{"compound": "MoNi2Si2", "space_group": "P4/mbm", "system": "neutral Si vacancy, 30-atom cell, from the pure elements", "method": "HSE06", "remark": "doubtful: it includes the strain energy of another functional's geometry", "defect formation energy [eV]": 2.85}
{"compound": "hexagonal CrPt₃", "space_group": "P6₃/mmc", "method": "LDA (VWN)", "mean density of states in a window of roughly ±0.4 eV centred on E_F [states/eV per atom]": 1.346, "spin polarisation near the Fermi level [%]": 50.95, "maximum local spin moment [μ_B]": 2.423, "experiment": "CrPt3 (Pm-3m): ordered moment = 2.88 μB (for Cr, polarized neutron diffraction)"}
{"compound": "(001)-oriented orthorhombic VW₄Si₁₀ surface", "space_group": "Fmmm", "system": "slab thickness = 11.3 Å", "method": "rev-vdW-DF2", "remark": "doubtful: it includes the strain energy of another functional's geometry", "surface energy [J m-2]": 2.63}
{"compound": "VNbW2O10", "space_group": "P4mm", "method": "HISS", "remark": "doubtful", "theoretical largest energy gap near the Fermi level [eV]": 2.589}
{"compound": "Ta3TeI7", "space_group": "P63mc", "method": "r²SCAN+D3(BJ)", "V/N [Å³/atom]": 32.2}
{"compound": "(010)-oriented orthorhombic WPt₂ surface", "space_group": "Immm", "system": "slab thickness = 3.9 Å", "method": "r²SCAN+SOC", "mean density of states in a window of roughly ±0.2 eV centred on E_F [states/eV per atom]": 1.109}
{"compound": "AlSnS2", "space_group": "I4/mcm", "method": "HSE06", "mean density of states in a window of roughly ±0.2 eV centred on E_F [states/eV per atom]": 0.258}
{"compound": "monoclinic Al₆PAs₃Sb₂", "space_group": "Pm", "system": "neutral As vacancy (site 2 of 3), 24-atom simulation cell, with respect to the elemental phases", "method": "WC", "remark": "doubtful: it includes the strain energy of another functional's geometry", "defect formation energy [eV]": 3.35}
{"compound": "(100)-oriented tetragonal CaPdBN surface", "space_group": "P4/nmm", "system": "slab thickness = 9.3 Å", "method": "PET-MAD-S 1.6 (machine-learned potential)", "surface energy [J m-2]": 1.33}
{"compound": "orthorhombic BaLaNO", "space_group": "Pmc2₁", "system": "P atom occupying a N lattice site, 25% P-doped", "method": "HSE06", "unit-cell edge length a [Å]": 4.317, "lattice parameter b [Å]": 7.412, "c [Å]": 6.257, "average distance from the dopant site to its 4 nearest neighbors [Å]": 2.853, "relative variation of the volume per atom [%]": 5.467}
{"compound": "tetragonal FeCoPt₄Ni₂", "space_group": "I4/mmm", "method": "HSE12s", "theoretical E_g [eV]": 0.00}
{"compound": "rhombohedral Ca₄Ag₃Ge", "space_group": "R3̄m", "system": "neutral interstitial B, 32-atom simulation cell", "method": "GGA-PBEsol", "mean density of states in a window of roughly ±0.4 eV centred on E_F [states/eV per atom]": 0.464}